Task: estimate the mBJ result for Ni substituting for Ti in cubic strontium titanate (1-in-8 replacement) (remark: doubtful).
Answer: calculated widest gap near the Fermi level 1.089 eV
In experiments on undoped SrTiO3 (cubic perovskite, Pm-3m), the band gap is 3.2 eV.

Task: estimate the DFT-PBEsol result for scheelite lanthanum niobate.
Answer: calculated widest gap near the Fermi level 4.133 eV and calculated gap between filled and empty levels 4.133 eV
In experiments on LaNbO4 (monoclinic fergusonite, C2/c), the band gap is 4.35 eV (powder, UV-vis diffuse reflectance).

Task: estimate the HSE06@PBE result for a sheet of BN.
Answer: calculated widest gap near the Fermi level 5.641 eV and calculated gap between filled and empty levels 5.641 eV

Task: estimate the DFT-HSE06 result for a neutral P interstitial in InAl2P3 in P3m1 (supercell of 24 atoms).
Answer: calculated widest gap near the Fermi level 0.487 eV and calculated gap between filled and empty levels 0.000 eV